With PBEsol+D3(BJ), we obtain for a two-dimensional (2D) nanosheet of Sn2GeSSe5 [#8] (number of layers: 2) (remark: doubtful) an electron affinity of 5.41 eV. Calculations on the (100) MgCdSe2 surface [#31] (8.5 Å thin film) with GGA-PBEsol yield an electron affinity of 4.04 eV. Calculations on the (010) Y3AlO6 surface [#8] (6.9 Å thin film) with revPBE yield an electron affinity of 1.11 eV. Calculations on the (10-10) wurtzite GaAs surface [#186] (3.5 Å thin film) with PBE0@PBE yield an electron affinity of 2.89 eV. In experiments on GaAs (F-43m), the electron affinity is 4.07 eV (300 K). Calculations on the (001) scheelite HfGeO4 surface (8.0 Å thin film) with HSE06@PBE yield an electron affinity of 3.55 eV. Calculations on a two-dimensional (2D) nanosheet of beta-InSe [#194] (number of layers: 2) with r²SCAN+D3(BJ) yield an electron affinity of 4.41 eV. Experiment gives InSe (layered, R3m) an electron affinity of 4.45 eV (few layers). With AM05, we obtain for the (11-20) Cd2SSe surface [#156] (4.2 Å thin film) an electron affinity of 3.53 eV. With HSE06, we obtain for the (100) Mg6SiSnGe surface [#44] (9.2 Å thin film) an electron affinity of 3.14 eV. With GGA-PBEsol, we obtain for the (100) α-PbO2 surface (7.6 Å thin film) an electron affinity of 7.28 eV. Calculations on the (100) InGaP2 surface [#31] (8.0 Å thin film) with GGA-PBEsol yield an electron affinity of 3.78 eV. Calculations on the (001) TiO2 surface [#62] (9.0 Å thin film) with WC yield an electron affinity of 3.82 eV. Experiment gives TiO2 (phase not stated) an electron affinity of 4 eV. With HSE06, we obtain for the (110) surface of rock-salt PbSe [Fm-3m] (8.8 Å film) an electron affinity of 3.35 eV. Measurements on PbSe (Fm-3m) find an electron affinity of 4.2 eV.